DFT results

Calculations on Ti31N38 (P-4m2) with r²SCAN yield a net spin moment of 0.00 μB/atom.
With r²SCAN, we obtain for MnP-type FeAs (Pnma) a computed Eg of 0.00 eV. Experiment gives it a band gap of 0 eV (metallic, no gap).
With r²SCAN+U, we obtain for Cu6DyNaO8 (Pm-3) a formation energy per atom of -1.39 eV per atom.
Calculations on Hg4Ta13Ti3 (Pmm2) with GGA-PBEsol yield a modulus of rigidity (G) of 46 GPa and a modulus of elasticity in tension of 125 GPa.
With r²SCAN, we obtain for Mo3NbAl8N16H8 (P63/mmc) a surface energy γ of the lowest-energy face in its most stable termination of 0.06 J m⁻² and a work function Φ for the most stable facet and termination of 1.05 eV.
With r²SCAN, we obtain for Nb2O5 (P21212) a D_calc of 5.07 g/cm^3, a decomposition energy ΔEd (compound minus competing phases) of 36 meV atom⁻¹ and an atomisation energy per atom of 6.72 eV per atom. Experimentally, Nb2O5 (phase not stated) has a density of 4.47 g/cm³ and a cohesive energy of 6.79 eV per atom.
With r²SCAN, we obtain for Co3Si(110) (Cmcm) a surface energy γ of 2.07 J m⁻².
With r²SCAN+rVV10, we obtain for Ga3LuBa2O8 (P4/mmm) a net spin moment of 0.00 μB/atom.
Calculations on TlNbO3 (P4mm) with GGA-PBEsol yield a net spin moment of 0.00 μB/atom.
Calculations on Al6IrNi6Si2 (R3m) with r²SCAN yield a formation energy per atom of -0.64 eV per atom.
With r²SCAN, we obtain for OsZnO4 (Cmmm) a modulus of rigidity (G) of 77 GPa and a modulus of elasticity in tension of 204 GPa.
With GGA-PBEsol, we obtain for HfLi2N2 (P63/mmc) a formation energy per atom of -1.10 eV per atom.
With r²SCAN, we obtain for Pd3Zr2Hf (P4mm) a formation energy per atom of -0.64 eV per atom.
With G0W0 with spin-orbit coupling, we obtain for BiSc2SbO6 (R3) a computed Eg of 4.68 eV.
With r²SCAN, we obtain for RuPr2NaO6 (P21/c) a D_calc of 6.38 g/cm^3 and a decomposition energy ΔEd (compound minus competing phases) of -38 meV atom⁻¹.
With r²SCAN, we obtain for Au2Pt2IrRu2 (Pnma) a formation energy per atom of 0.01 eV per atom.
Calculations on Al7ZnAg8O16 (R-3m) with r²SCAN yield a net spin moment of 0.03 μB/atom.
With r²SCAN, we obtain for ScTeS (C2/m) a formation energy per atom of -1.47 eV per atom.
With r²SCAN, we obtain for a helium interstitial in Cd2Hf2N (P-3m1) a binding energy of a single interstitial He atom of -2.13 eV, a relaxation volume of one He interstitial of 9.3 Å3 and a ΔM_tot of the cell on adding one He atom of 0.00 Bohr magnetons.
Calculations on alpha-Mg2C3 with r²SCAN, without spin-orbit coupling, over all directions yield an electron band mass of 0.56 m₀.
Calculations on AuSr16Tl15Br32Cl16 (P1) with r²SCAN+rVV10 yield a cell volume per atom of 33.2 Å³ per atom.
With r²SCAN, we obtain for the (110) surface of Zr6Pd16Ga7 (Fm-3m) a surface energy γ of 1.55 J m⁻².
Calculations on Sc5Au3Ag2O10 (Cmcm) with r²SCAN yield a modulus of rigidity (G) of 44 GPa and a modulus of elasticity in tension of 120 GPa.
With r²SCAN+rVV10, we obtain for ThPd2La4Te8 (I-4) a D_calc of 7.18 g/cm^3, a decomposition energy ΔEd (compound minus competing phases) of 28 meV atom⁻¹ and an atomisation energy per atom of 5.03 eV per atom.
With PET-MAD corrected by r²SCAN+U, by classical dynamics, we obtain for Zn3La4O9 (Pnma) (element: O, temperature: 1200, vacancies: 2) a log₁₀ Dtr of O (or upper bound) at 1200 K for a vacancy fraction of 2% on its sublattice (classical MD, DFT-corrected potential) of -6.46 cm²/s and a base-10 logarithm of the partial ionic conductivity of oxygen at 1200 K with 2% of O sites unoccupied (value or upper bound) of -0.52 log₁₀ of S/cm.
With r²SCAN, we obtain for Pt5Cd2AlSi7 (R3m) a compression modulus of 141 GPa.
Calculations on BiSn2In (Pmmn) with r²SCAN+rVV10 yield an elongation of the equilibrium crystal shape of 1.15, a Wulff shape flatness of 1.04, a surface area fraction of the dominant form on the equilibrium crystal shape of 26 %, a mean surface energy of the equilibrium morphology of 0.56 J m⁻², a 5 nm particle formation energy of 0.173 eV per atom and a Wadell sphericity of the Wulff polyhedron of 0.94.
With HSE, we obtain for Hf3GeO8 (P-43m) a computed Eg of 6.12 eV.
With r²SCAN, we obtain for SrIrO4 (Pnma) a compression modulus of 75 GPa.
Calculations on Ga8Pd3Tb3(110) (Cmcm) with r²SCAN yield a vacuum work function of 4.00 eV.
With r²SCAN0, we obtain for Y2Ba2Si2O9 (P21/c) a net spin moment of 0.00 μB/atom.
Calculations on Zn8In3Ga5O20 (P63/mmc) with r²SCAN yield a compression modulus of 175 GPa.